Compound, Space group, Case, Functional, Remark, Result, measured
ordered In₀.₅Ga₀.₅Bi, "Pmm2, no. 25", -, TASK, -, N(E) within ~0.2 eV of EF 0.394 states/eV per atom, -
HgPb₃Se₃Te, "R3m, no. 160", -, DFT-PBEsol, -, minimum optical phonon frequency ω_min at the Γ point (imaginary modes negative) 31.07 cm⁻¹, -
NbCuSn, "P6₃/mmc, no. 194", -, DFT (LDA), -, N(E) within ~0.2 eV of EF 0.931 states/eV per atom, -
Nb2Pd, P4/nmm, -, DFT (r2SCAN), -, calculated energy band gap 0.00 eV, -
In₂GaPAs₂, "I4̄m2, no. 119", -, PET-MAD-S 1.6 (machine-learned potential), -, bulk modulus K 60 GPa, -
LiBeP, "P6₃/mmc, no. 194", -, DFT-PBEsol, -, E_f -0.07 eV/atom, -
alpha-bismuth telluride, -, -3.6% [11̄00] uniaxial strain, r²SCAN+D4, -, volume 34.9 Å^3/atom, unstrained Bi2Te3 (R-3m): volume = 33.87 Å³/atom (diffraction)
CdAl5, P-1, -, hybrid DFT (HSE06), "doubtful: the cells may differ in a second way, such as a distortion that only some of them made, so their differences needn't come from the stated change", N(E) within ~0.2 eV of EF 0.326 states/eV per atom, -
CoNi2Cd3, P4/mmm, -, DFT (r2SCAN), -, density ρ 9.770 g cm⁻³; mean nearest-neighbor separation 2.662 angstrom; length of lattice vector a 3.099 angstrom; c lattice constant 9.090 angstrom; average distance from the Cd site to its first coordination shell 2.747 angstrom, -
L11 PtPd, -, -, BEEF-vdW, -, N(E) within ~0.2 eV of EF 2.074 states/eV per atom; average band velocity magnitude at EF 3.138 10⁵ m/s, -
La₆Al₂O, "Fm3̄m, no. 225", +1.5% [110] uniaxial strain, DFT (r2SCAN), -, volume 29.0 Å^3/atom, -
RbCdGaBr6, P312, -, DFT-PBEsol, -, "minimum optical phonon frequency ω_min at the Γ point (imaginary modes negative) 31.73 cm⁻¹; orientationally averaged electronic relative permittivity εr,∞ 3.376; long-wavelength refractive index n∞ averaged over polarisation directions 1.837; signed birefringence (nε − nω) -0.203", -